First-principles data

MnThF6 (Pmn21) was studied in r2SCAN+U, where its computed band gap equals 5.52 eV.
cubic BiLi2Na (Fm-3m, #225) was studied in HSE06, where its computed band gap equals 0.84 eV.
Within r²SCAN, orthorhombic B2Ni2Sr (Cmcm, #63) is found to have a computed band gap of 0.00 eV.
rhombohedral CsCu3Na2P2 (R-3m, #166) was studied in HSEsol, where its computed band gap equals 1.08 eV.
orthorhombic CoIrOs (Ama2, #40) was studied in r²SCAN, where its computed band gap equals 0.00 eV.
Within DD-RSH-CAM, rhombohedral F6NaP (R3, #146) is found to have a computed band gap of 15.74 eV.
monoclinic CoLiO4Sb (P21/m, #11) was studied in r2SCAN+U, where its computed band gap equals 1.99 eV.
hexagonal Ge2Ru3SiTi3 (P-62m, #189) was studied in r²SCAN, where its computed band gap equals 0.00 eV.
Measurements on Cu3O4V (I-42m) find an optical gap of 1.17 eV (roughly, at an unstated temperature, by diffuse reflectance, on a powder). Within HSE06, tetragonal Cu3O4V (I-42m, #121) is found to have a computed band gap of 1.80 eV.
rhombohedral CsHO3S (R3m, #160) was studied in PBE, where its computed band gap equals 5.68 eV.
Within HSE06, cubic AuF6Na (Fm-3m, #225) is found to have a computed band gap of 4.35 eV.
Within r2SCAN+U, rhombohedral B2HfMnO6 (R-3, #148) is found to have a computed band gap of 4.35 eV.
Experiment gives AsGe (monoclinic layered, C2/m) a band gap of 0.8 eV (single crystal, 77 K, scanning tunnelling spectroscopy). Within HSE06, hexagonal AsGe (P63mc, #186) is found to have a computed band gap of 0.05 eV.
Within r2SCAN+rVV10, orthorhombic AlCl6In2Li (Imm2, #44) is found to have a computed band gap of 3.03 eV.
orthorhombic Ag2BeS2 (Ibam, #72) was studied in r2SCANh, where its computed band gap equals 1.45 eV.
Within PBE, tetragonal MgMo2O7 (P42/m, #84) is found to have a computed band gap of 3.94 eV.
Within HSE06, VOF2 (Cc) is found to have a computed band gap of 3.86 eV.
tetragonal BeGePa (P4/nmm, #129) was studied in r²SCAN, where its computed band gap equals 0.00 eV.
Within r²SCAN, zircon-type GeO4Pa is found to have a computed band gap of 0.00 eV.
Within r²SCAN, triclinic K3O4V (P-1, #2) is found to have a computed band gap of 4.36 eV.
Within HSE06, KYSiS4 (P21) is found to have a computed band gap of 3.87 eV.
Within HSE06, hexagonal CsSe3Ta (P63mc, #186) is found to have a computed band gap of 0.52 eV.
Within HSE06, cubic BaMgO6SrW (F-43m, #216) is found to have a computed band gap of 4.41 eV.
Within r2SCAN+rVV10, cubic Cl7Cs2Ru (Fm-3m, #225) is found to have a computed band gap of 0.00 eV.
Within DD-RSH-CAM with spin-orbit coupling, trigonal ordered Rb1.5K0.5NaP (P-3m1, #164) is found to have a computed band gap of 1.28 eV.
Within HSE06, orthorhombic CdO4S (Cmcm, #63) is found to have a computed band gap of 5.03 eV.
Within HSE06, Cs2Xe6S (Fm-3m) is found to have a computed band gap of 0.06 eV.
orthorhombic BeC2CaO6 (Ibam, #72) was studied in HSE06, where its computed band gap equals 6.75 eV.
cubic F6SnTl2 (Fm-3m, #225) was studied in r²SCAN, where its computed band gap equals 5.02 eV.
When Ag3Sb (phase not stated) is measured, the band gap is 0 eV (metallic, no gap). Within r²SCAN, cubic Ag3Sb (I-43m, #217) is found to have a computed band gap of 0.00 eV.
In experiments on Cu2SiTe4Zn (I-42m), the band gap is 1.47 eV (stannite, 300 K, direct). stannite Cu2SiTe4Zn was studied in HSE06, where its computed band gap equals 1.04 eV.
Within HSE06, orthorhombic Se3Y2 (Fddd, #70) is found to have a computed band gap of 2.07 eV.